At the GGA-PBE level, Cu2Li2NCl [Immm] (+0.5% biaxial strain in the (010) plane) shows a calculated band gap of 1.78 eV. Experiment gives unstrained Ag (Fm-3m) a density of 10490 kg/m³ (>99% pure). Experiment gives unstrained Ag (P63/mmc) a = 2.93, c = 4.79 Å (diffraction). According to LDA, hcp silver (-1% biaxial strain in the (0001) plane) has a unit-cell parameter a of 2.806 Å, a c-axis lattice parameter of 4.668 Å, a calculated density of 11.26 g cm⁻³, an average distance from each atom to its closest neighbor of 2.806 Å, a minimum first-shell coordination distance d_min of Ag of 2.806 Å and a first-shell Ag bond distance (max.) of 2.841 Å.